HSE gives a substitutional N impurity at the O site (N_{O}) (next to 1 Mn and 2 Ti) in TiMnO4 in No. 14 (1/24 substitution) a computed maximum bandgap in the neighbourhood of the Fermi energy of 2.186 eV, a computed HOMO-LUMO energy gap ΔEHL of 2.186 eV, a total spin magnetic moment of the cell of 1 Bohr magnetons and a maximum local spin moment of 2.704 Bohr magnetons. r2SCAN+D3(BJ) predicts that Ga5N2As3 in No. 5 has a computed maximum bandgap in the neighbourhood of the Fermi energy of 0.610 eV and a computed HOMO-LUMO energy gap ΔEHL of 0.610 eV. DD-r2SCANH predicts that cubic perovskite CsVF3 has a computed maximum bandgap in the neighbourhood of the Fermi energy of 7.109 eV, a computed HOMO-LUMO energy gap ΔEHL of 7.109 eV and a maximum local spin moment of 2.513 Bohr magnetons. HSE predicts that a substitutional Sr impurity at the K site (Sr_{K}) in KNaHgTe2 in No. 119 (1/9 substitution) has a computed maximum bandgap in the neighbourhood of the Fermi energy of 0.648 eV and a computed HOMO-LUMO energy gap ΔEHL of 0.000 eV. OFR2 predicts that a neutral vacant Rb site (Va_{Rb}) in Rb2Se5 in No. 12 (calculated in a cell of 28 atoms) has a computed maximum bandgap in the neighbourhood of the Fermi energy of 0.999 eV and a computed HOMO-LUMO energy gap ΔEHL of 0.000 eV. GGA-PBEsol gives Zn substituting for Al in LiAlTe2 in I-42d (1 in 10) a computed maximum bandgap in the neighbourhood of the Fermi energy of 2.180 eV and a computed HOMO-LUMO energy gap ΔEHL of 0.000 eV. HSE gives RbTlCdSe2 in No. 12 a computed maximum bandgap in the neighbourhood of the Fermi energy of 2.266 eV and a computed HOMO-LUMO energy gap ΔEHL of 2.266 eV. DD-RSH-CAM gives chalcopyrite ZnGeAs2 in No. 122 a computed maximum bandgap in the neighbourhood of the Fermi energy of 1.083 eV and a computed HOMO-LUMO energy gap ΔEHL of 1.083 eV. As measured, it has a band gap of 1.15 eV (chalcopyrite, 300 K). WC predicts that CaMg2N2 in No. 164 has a computed maximum bandgap in the neighbourhood of the Fermi energy of 2.146 eV and a computed HOMO-LUMO energy gap ΔEHL of 2.146 eV. Experiment gives CaMg2N2 (P-3m1) a band gap of 3.2 eV (trigonal P-3m1, powder, 300 K, diffuse reflectance). HSE predicts that Cd5InHg2Zn4S12 in P3m1 (far pair) has a computed maximum bandgap in the neighbourhood of the Fermi energy of 1.169 eV and a computed HOMO-LUMO energy gap ΔEHL of 0.000 eV. HSE predicts that a substitutional Sc impurity at the Ba site (Sc_{Ba}) (site 3 of 3) in hexagonal perovskite Ba5Nb4O15 (1/5 substitution) has a computed maximum bandgap in the neighbourhood of the Fermi energy of 3.526 eV and a computed HOMO-LUMO energy gap ΔEHL of 0.000 eV. Experimentally, undoped Ba5Nb4O15 (layered perovskite, P-3m1) has a band gap of 3.85 eV. HSE gives a substitutional C impurity at the N site (C_{N}) (next to 4 B) in AlBN2 in No. 21 (+3% biaxial strain in the (110) plane (cubic {100}), 1 in 16 substituted) a computed maximum bandgap in the neighbourhood of the Fermi energy of 2.402 eV, a computed HOMO-LUMO energy gap ΔEHL of 0.226 eV, a total spin magnetic moment of the cell of 1 Bohr magnetons and a maximum local spin moment of 0.235 Bohr magnetons. HSE gives a substitutional Ag impurity at the Pb site (Ag_{Pb}) (3-fold site) in red lead (Pb3O4) (1/12 substitution) a computed maximum bandgap in the neighbourhood of the Fermi energy of 1.462 eV, a computed HOMO-LUMO energy gap ΔEHL of 1.462 eV, a total spin magnetic moment of the cell of 1 Bohr magnetons and a maximum local spin moment of 0.464 Bohr magnetons. Experimentally, undoped Pb3O4 (red lead, P42/mbc) has a band gap of 2.14 eV. DD-RSH-CAM gives In substituting for Mn in BaSrMnO4 in I4mm (1 in 4) a computed maximum bandgap in the neighbourhood of the Fermi energy of 2.032 eV, a total spin magnetic moment of the cell of 2 Bohr magnetons and a maximum local spin moment of 3.023 Bohr magnetons. r2SCAN+rVV10 gives a substitutional P impurity at the O site (P_{O}) in Li5AuO4 in No. 12 (1/16 substitution) a computed maximum bandgap in the neighbourhood of the Fermi energy of 0.890 eV and a computed HOMO-LUMO energy gap ΔEHL of 0.890 eV. WC gives a substitutional Zn impurity at the Ta site (Zn_{Ta}) in double perovskite Sr2AlTaO6 in No. 225 (1/4 substitution) a computed maximum bandgap in the neighbourhood of the Fermi energy of 3.507 eV and a computed HOMO-LUMO energy gap ΔEHL of 0.000 eV. DD-r2SCANH gives a neutral vacant Sr site (Va_{Sr}) in Sr2Nb2O7 in No. 12 (calculated in a cell of 33 atoms) (remark: doubtful) a computed maximum bandgap in the neighbourhood of the Fermi energy of 4.577 eV. Experimentally, undoped Sr2Nb2O7 (layered perovskite, Cmc21) has a band gap of 4.0 eV. HSE predicts that a neutral N vacancy (next to 3 In and 3 Sc) in ScIn2AlN4 in R-3m (32-atom cell) (remark: doubtful: the moment doesn't fit the electron count, so bands are partly filled on this k-mesh) has a computed maximum bandgap in the neighbourhood of the Fermi energy of 1.687 eV, a computed HOMO-LUMO energy gap ΔEHL of 0.000 eV, a total spin magnetic moment of the cell of 0.750 Bohr magnetons and a maximum local spin moment of 0.078 Bohr magnetons. HSE predicts that neutral antisite Al on the Ga sublattice (Al_{Ga}) (site 3 of 3) in ordered Ga0.5Al0.5P0.5Sb0.5 in No. 156 (calculated in a cell of 48 atoms) has a computed maximum bandgap in the neighbourhood of the Fermi energy of 0.262 eV and a computed HOMO-LUMO energy gap ΔEHL of 0.262 eV. DD-PBE0 gives TiV2MoO10 in No. 75 a computed maximum bandgap in the neighbourhood of the Fermi energy of 2.897 eV and a computed HOMO-LUMO energy gap ΔEHL of 2.897 eV. HSE gives CaMnF6 in No. 225 a computed maximum bandgap in the neighbourhood of the Fermi energy of 5.393 eV, a computed HOMO-LUMO energy gap ΔEHL of 5.393 eV and a maximum local spin moment of 2.860 Bohr magnetons. r2SCAN+rVV10 gives ZrGeSSe3 in No. 36 a computed maximum bandgap in the neighbourhood of the Fermi energy of 0.880 eV and a computed HOMO-LUMO energy gap ΔEHL of 0.880 eV. r2SCANh predicts that a substitutional Bi impurity at the In site (Bi_{In}) (4-fold site) in tetragonal InTe (1/16 substitution) (remark: doubtful) has a computed maximum bandgap in the neighbourhood of the Fermi energy of 0.473 eV and a computed HOMO-LUMO energy gap ΔEHL of 0.473 eV. In experiments on undoped InTe (tetragonal TlSe-type, I4/mcm), the band gap is 0.4 eV (77 K, scanning tunnelling spectroscopy). HSE gives a substitutional Cd impurity at the Zn site (Cd_{Zn}) (site 4 of 4) in HgZn2SeTe2 in No. 6 (6.25% Cd doping) a computed maximum bandgap in the neighbourhood of the Fermi energy of 0.933 eV and a computed HOMO-LUMO energy gap ΔEHL of 0.933 eV.